PBEsol+U predicts that Cu2CoSnS4 in Fmm2 has a magnetic moment of 0.00 μB/atom.

r²SCAN predicts that a 2D sheet of tantalum disulfide (in-plane ε_xx = ε_yy = +2.4%) has an E_vac − E_F of 6.12 eV.

PBE+D3(BJ) gives HfSSe in P3m1 (under biaxial strain of +1% in the (0001) plane) a strain energy per atom of 2.056 meV atom⁻¹ and an average in-plane stress (tensile positive) of 1.492 GPa.

GGA-PBE gives covellite copper monosulfide in P6₃/mmc (+3.6% uniaxial deformation along [0001]) a cell volume per atom of 17.8 Å^3/atom. In the lab, unstrained CuS (P63/mmc) shows a volume of 16.97 Å³/atom (diffraction).

MACE-MPA-0 (machine-learned potential) predicts that Cd₂MgZnS₄ in P222₁ has an E_f of -0.88 eV per atom.

r²SCAN+rVV10 predicts that CrB in Cmcm (-1% uniaxial strain along [010]) has an average DOS within approximately ±0.2 eV of the Fermi level of 0.605 states/eV per atom, a Fermi velocity averaged over the Fermi surface of 3.599 10⁵ m/s, a strain energy per atom of 1.505 meV atom⁻¹ and a stress along the uniaxial loading direction (positive for tension) of -5.998 GPa.

GFN1-xTB (tight binding) predicts that TiMoS₄ in P-6m2 (remark: doubtful: it relaxed to a cell whose proportions differ from the given one's by over 8%) has a second-order elastic constant C33 of 80.14 GPa and a second-order elastic constant C44 of 3.80 GPa.

vdW-DF2 predicts that WNb3Se7Te in P3m1 (-0.75% biaxial strain in the (0001) plane) (remark: doubtful) has an average DOS within approximately ±0.4 eV of the Fermi level of 0.599 states/eV per atom.

rigid-ion Morse (force field) gives MgCo₅O₆ in Cm (remark: without LO-TO splitting) a maximum zone-center phonon frequency (no LO-TO splitting) of 636 1/cm.

GGA-PBEsol gives rutile iron(II) fluoride in P4₂/mnm a computed E_g^dir of 0.229 eV.

r²SCAN gives Hf₃WSi₈ in Amm2 a mass per unit volume of 8.358 g/cc, a mean nearest-neighbour distance of 2.533 angstrom, a unit-cell parameter a of 7.197 angstrom, a lattice parameter b of 3.623 angstrom, a cell length c of 14.38 angstrom and an average nearest-neighbor distance at the 10-coordinate Hf site of 2.764 angstrom.

GGA-PBE predicts that Sr₂HfTiO₆ in P4/mmm (under an applied pressure of 20 GPa) has a cell volume per atom of 12.0 Å^3/atom.

GGA-PBE predicts that cubic tungsten(VI) oxide has a computed E_g^dir of 1.622 eV. In experiments on WO3 (P21/c), the smallest direct gap is 3.5 eV (direct optical gap, photoelectrochemical).

GW (G0W0@PBE) gives LaAlH6 in R-3m a computed E_g^dir of 4.613 eV.

PET-MAD-S 1.6 (machine-learned potential) gives a sheet of GeSb2Te4 (+1% uniaxial strain along a shortest lattice vector) a strain energy per atom of 0.495 meV atom⁻¹ and a uniaxial membrane stress (negative in compression) of 0.705 N/m.

MACE-MPA-0 (machine-learned potential) predicts that WMoN₂ in Cc (under biaxial strain of +1% in the (010) plane) (remark: doubtful) has a strain energy per atom of 5.158 meV atom⁻¹ and an average in-plane stress (tensile positive) of 8.213 GPa.

GGA-PBEsol gives SnSi₃O₈ in P3 (remark: without LO-TO splitting) a maximum zone-center phonon frequency (no LO-TO splitting) of 1208 1/cm.

CHGNet 0.3.0 (machine-learned potential) predicts that PZO in P4mm ((100) biaxial strain, ε_∥ = +1.5%, ε_⊥ = 0) has a strain energy per atom of 4.896 meV atom⁻¹ and an average in-plane stress (tensile positive) of 3.225 GPa.

GGA-PBEsol predicts that tantala in Pmmn has an E_f of -2.90 eV per atom. When Ta2O5 (β, orthorhombic) is measured, the formation enthalpy is -3.0313 eV/atom.

GGA-PBE gives InGa₂AlO₆ in R3 (-4.5% strain along [1-100], no Poisson relaxation) a mean nearest-neighbour distance of 1.918 angstrom, a min. Al–1NN distance of 1.876 angstrom and a longest Al bond length in the first coordination shell of 1.948 angstrom.

PET-OMAD-S (machine-learned potential) gives Al₇GaP₄As₄ in Pmm2 a lowest zone-center optical phonon frequency (negative if imaginary) of 76.47 1/cm.

HSE03 predicts that InGa₃Sb₄ in I-42m (I-42m ordered phase) (remark: doubtful: it includes the strain energy of another functional's geometry) has an energy relative to the P-4m2 ordering of -1.902 meV atom⁻¹.

PET-OMat-S (machine-learned potential) gives gray selenium a lowest zone-center optical phonon frequency (negative if imaginary) of 83.13 1/cm.

GGA-PBE predicts that AgAl₂Au in Cmmm has a cell volume per atom of 17.5 Å^3/atom.